Simulation summary

NaYbSe$_{2}$ (space group R$\bar{3}$m) by PBE → static dielectric constant 14.6
trigonal Te (space group P3121) by PBE+D3(BJ) → lattice constant a 4.320 Å, lattice constant c 5.965 Å, density 6.594 g/cm³, mean distance to the nearest neighbour 2.913 Å, shortest distance from Te to its first shell of neighbours 2.913 Å, longest distance from Te to its first shell of neighbours 2.913 Å; vs measured: a = 4.457, c = 5.927 Å (hexagonal), density = 6.24 g/cm³ (hexagonal-rhombohedral, 293 K)
CuAlTe$_{2}$ (space group Amm2) by rev-vdW-DF2 → formation energy -0.10 eV/atom
TaWC$_{2}$ (space group Pmm2), (001) in-plane biaxial strain of +2% by r2SCAN → volume 11.3 Å³/atom
In$_{6}$GaAlN$_{8}$ (space group P3m1), (0001) in-plane biaxial strain of -1.5% by GFN1-xTB (tight binding) → energy relative to the unstrained cell 3.493 meV/atom, mean in-plane stress, positive in tension -2.368 GPa
CaSnTi2O6 (space group P4/mmm) by PBE (remark: doubtful) → mean electron effective mass 0.63 m_e
WC-type NbN (space group P$\bar{6}$m2) by PBEsol → density of states within about 0.2 eV of the Fermi level 0.118 states/eV per atom, energy relative to the rocksalt structure -167.7 meV/atom
In2GaTe3, sheet by PBEsol → computed band gap 1.56 eV
ScZrCo$_{2}$In (space group Cmmm), at 5 gigapascals by LDA → volume 15.3 Å³/atom
CsCl-type CsI, (110) in-plane biaxial strain of -3.6% by PBEsol → volume 43.4 Å³/atom; vs measured: unstrained CsI (Pm-3m): volume = 47.62 Å³/atom (diffraction)
willemite-II Si$_{3}$N$_{4}$ by rSCAN (remark: doubtful: it includes the strain energy of another functional's geometry) → energy relative to the P31c structure 97.02 meV/atom
Nb$_{2}$AsP (space group Imm2), (001) in-plane biaxial strain of +0.5% by PET-MAD-S 1.6 (machine-learned potential) → energy relative to the unstrained cell 0.751 meV/atom, mean in-plane stress, positive in tension 1.431 GPa
wurtzite ZnS (space group P6$_{3}$mc), uniaxial strain ∥ [1$\bar{1}$00]: +3%, transverse dimensions constant by PBE → lowest optical phonon at the zone centre (negative if imaginary) 68.84 cm⁻¹, mean electronic relative permittivity 5.874, long-wavelength refractive index (mean over directions) 2.424; vs measured: unstrained ZnS (sphalerite, F-43m): refractive index = 2.37 (at 589 nm, mineral); unstrained ZnS (zincblende, F-43m): electronic permittivity = 5.07
BaSnO$_{3}$ (space group Imma), -0.8% uniaxial deformation along [001] by HSE06@PBE → computed smallest direct gap 2.601 eV; vs measured: unstrained BaSnO3 (cubic perovskite, Pm-3m): smallest direct gap = 3.1 eV (single crystal, optical transmission)
KY$_{2}$CuS$_{4}$ (space group Cmcm), (001) in-plane biaxial strain of +0.5% by HSE06 → computed smallest direct gap 2.068 eV
MnSeO$_{4}$ (space group Cmcm), treated as non-magnetic by WC (remark: doubtful: it includes the strain energy of another functional's geometry) → energy relative to the ferromagnetic start -492.8 meV per Mn atom
Sc$_{3}$InN$_{4}$ (space group R$\bar{3}$m), (0001) in-plane biaxial strain of +0.8% by PET-MAD-S 1.6 (machine-learned potential) → volume 11.7 Å³/atom
CsKH$_{6}$SnO$_{6}$ (space group R3), (0001) in-plane biaxial strain of +1% by PBE → volume 12.4 Å³/atom
Sb$_{2}$AlGaN$_{4}$ (space group Pm) by SevenNet-l3i5 (machine-learned potential) → shear modulus (Hill average) 35.19 GPa, Young's modulus (Hill average) 91.25 GPa, Poisson's ratio (Hill average) 0.297, longitudinal speed of sound in a polycrystal 4.710 km/s, transverse speed of sound in a polycrystal 2.533 km/s, elastic Debye temperature 341.4 K
As2S3, sheet, +2% uniaxial strain in its plane, at right angles to a shortest lattice vector by r2SCAN+D3(BJ) → electron affinity 3.35 eV
Mn2FePtNi4 (space group Pmm2), -3% biaxial strain in the (010) plane by PBEsol → net magnetic moment 1.24 μB/atom
Ti$_{2}$SSe$_{3}$, two-dimensional (2D) nanosheet, uniaxial strain of +1.5% in the sheet plane, transverse to the shortest primitive vector by r2SCAN (remark: doubtful) → density of states within about 0.2 eV of the Fermi level 0.182 states/eV per atom
cubic perovskite BaTiO$_{3}$, -0.5% uniaxial deformation along [110] by r2SCAN → lowest optical phonon at the zone centre (negative if imaginary) -229.4 cm⁻¹, mean electronic relative permittivity 6.039, long-wavelength refractive index (mean over directions) 2.458; vs measured: unstrained BaTiO3 (P4mm): electronic permittivity = 5.76 (approximate, square of visible refractive index 2.4); unstrained BaTiO3 (cubic perovskite, Pm-3m): refractive index = 2.4 (single crystal, paraelectric phase)
WSe2, sheet by HSEsol → computed smallest direct gap 2.052 eV
TaNbP$_{2}$ (space group Imm2) by PET-OMat-S+D3(BJ) (machine-learned potential) → volume 15.5 Å³/atom
In$_{2}$CrO$_{6}$ (space group P$\bar{3}$1m), +3% uniaxial deformation along [0001] by LDA → computed smallest direct gap 0.702 eV
AuCo2Sn (space group P-6m2) by SevenNet-l3i5 (machine-learned potential) → elastic constant C44 46.03 GPa, Poisson's ratio (Hill average) 0.403
Mn$_{2}$PtNi (space group P4/mmm) by r2SCAN (remark: not the ground state) → net magnetic moment 2.24 μB/atom
Bi3AlO6 (space group Imm2) by MACE-MPA-0 (machine-learned potential) → lowest optical phonon at the zone centre (negative if imaginary) -130.4 cm⁻¹
Mg3Sb2P4 (space group P-43m), +1.2% biaxial strain in the (001) plane by PBEsol → lowest optical phonon at the zone centre (negative if imaginary) 86.61 cm⁻¹
InAlN2 (space group P3m1), +2.25% uniaxial strain along [1-100], other dimensions held by GW (G0W0@PBE) → computed smallest direct gap 1.703 eV; vs measured: Al0.5In0.5N (alloy, wurtzite, P63mc): optical gap = 2.56 eV (film, sputtered on sapphire, degenerate n-type 10^20-10^21 cm-3, Burstein-Moss shifted)
Sb$_{4}$S$_{3}$Se$_{3}$ (space group P2$_{1}$/m), (001) in-plane biaxial strain of +1% by r2SCAN+D3(BJ) → longest distance from Sb to its first shell of neighbours 3.490 Å, strain normal to the (001) plane -0.903 %